crystal	symmetry	case	expt.	method	result
RbFe2S3	Cmcm, No. 63	-	-	GGA-PBEsol	density of states N(E) averaged over approximately EF ± 0.4 eV 0.656 states/eV per atom; spin polarization ratio near the Fermi energy -6.04 %; maximum local spin moment 0.296 Bohr magnetons
TaNbO5	I4mm, No. 107	-	-	LDA	V/N 18 Å³/atom
anti-Ruddlesden-Popper Ca4P2O	-	-	-	GGA-PBE	V/N 22 Å³/atom
Na2NF	P-6m2, No. 187	at 5 GPa	-	r²SCAN	density of states N(E) averaged over approximately EF ± 0.2 eV 0.255 states/eV per atom
D03 TaW3	-	-	-	r²SCAN	density of states N(E) averaged over approximately EF ± 0.2 eV 0.378 states/eV per atom; ⟨vF⟩ 7.868 10⁵ m/s
TaNbP2	Imm2, No. 44	-1% uniaxial strain along [100]	-	r²SCAN	V/N 16 Å³/atom
Hg3GaN	Pm-3m, No. 221	-	-	GGA-PBEsol	minimum optical phonon frequency ω_min at the Γ point (imaginary modes negative) 10.16 cm^-1
hcp Tc	P63/mmc	-	transverse speed of sound 3270 m/s (hcp, polycrystal, 298 K), Debye temperature 454 K (compiled low-temperature limit)	GGA-PBE	transverse wave speed cT in a polycrystalline solid 3.540 km/s; θD from elastic constants 483.6 K
Rb3Ca2Cl7	I4/mmm, No. 139	-	-	LDA	computed direct gap Eg,dir 4.796 eV
Sn3Si5	P-43m, No. 215	-	-	LDA	bulk modulus K 73 GPa
WSSe	P-3m1	P-3m1 order with 14% unlike pairs	-	PBE+D3(BJ)	V/N 19 Å³/atom
WN	P6_3mc, No. 186	+2% uniaxial strain along [0001]	-	GGA-PBEsol	density of states N(E) averaged over approximately EF ± 0.4 eV 0.417 states/eV per atom; energy difference ΔE with respect to the unstrained lattice 7.033 meV/atom; σ_uniaxial (tensile > 0) 11.71 GPa
FeCo2Ni	P4/mmm, No. 123	-	-	MACE-MPA-0 (machine-learned potential)	modulus of rigidity (Hill average) 78.98 GPa; Hill-averaged Young's modulus 205.9 GPa; C11 241.3 GPa; C12 154.3 GPa; C13 143.8 GPa; C33 211.7 GPa
RbVO3	Pbcm	-	-	PBE+U	maximum local spin moment 0.000 Bohr magnetons
rock-salt SnS	Fm-3m	+2% biaxial strain in the (001) plane, other dimensions held	-	GGA-PBE	energy difference ΔE with respect to the unstrained lattice 8.187 meV/atom; average in-plane normal stress (+ tensile, − compressive) 2.582 GPa
VCl3	R-3, No. 148	at 2 GPa	VCl3 (R-3) at ambient pressure: a = 6.01, c = 17.34 Å (single crystal), density 2.87 g/cm³ (X-ray density)	PBE+D3(BJ)	lattice parameter a 5.821 Å; c 16.60 Å; density 3.217 g cm⁻³; mean distance to the closest neighbouring atom 2.352 Å; shortest bond length from V to its first coordination sphere 2.352 Å; distance from V to its farthest first-shell neighbor 2.354 Å